- MgZn3Hf4N8 [#5]: MACE-MPA-0 (machine-learned potential) cell volume per atom 13.9 Å3/atom
- B2Al3N4P [#119]: DFT-LDA cell volume per atom 9.6 Å3/atom
- nickeline (NiAs) [P63/mmc], +3% biaxial strain in the (10-10) plane: PET-OMat-S (machine-learned potential) cell volume per atom 14.8 Å3/atom [observed: unstrained NiAs (P63/mmc): volume = 14.07 Å³/atom (diffraction)]
- HfPtSe3Te [#8], P = 1.5 GPa: rev-vdW-DF2 cell volume per atom 23.9 Å3/atom
- Ni3C [Pnma]: DFT (PBEsol) cell volume per atom 9.0 Å3/atom
- CaGa4O7 [C2/c]: PET-OMat-S+D3(BJ) (machine-learned potential) cell volume per atom 13.8 Å3/atom [observed: volume = 13.36 Å³/atom (diffraction)]
- Mg6ZnAl [#123]: DFT (PBEsol) cell volume per atom 20.2 Å3/atom
- La2MnO4 [#69]: CHGNet 0.3.0 (machine-learned potential) cell volume per atom 14.7 Å3/atom
- N [#194], P = 1 GPa: HSE06+D3 cell volume per atom 18.5 Å3/atom
- Cd3ZnS3Te [#156], P = 2 GPa: SG4 cell volume per atom 24.6 Å3/atom
- Ti2WPt3 [#156]: r2SCAN meta-GGA (remark: doubtful) cell volume per atom 15.7 Å3/atom
- Be2AsN3 [Cmc21]: DFT (PBEsol) cell volume per atom 8.7 Å3/atom
- K3BiAs6Se12 [#147], [1-100] axis strained uniaxially by +1%: r2SCAN meta-GGA cell volume per atom 30.2 Å3/atom
- SrO [Pm-3m], at 5 GPa: DFT-LDA cell volume per atom 13.5 Å3/atom [observed: SrO (Fm-3m) at ambient pressure: volume = 17.01 Å³/atom (diffraction)]
- zinc-blende MnTe, (111) in-plane biaxial strain of -1.5%: r2SCAN meta-GGA cell volume per atom 31.9 Å3/atom [observed: unstrained MnTe (P63/mmc): volume = 25.70 Å³/atom (300 K, diffraction)]
- PtAuO2 [#10], [001] axis strained uniaxially by -3%: SevenNet-0 (machine-learned potential) cell volume per atom 14.5 Å3/atom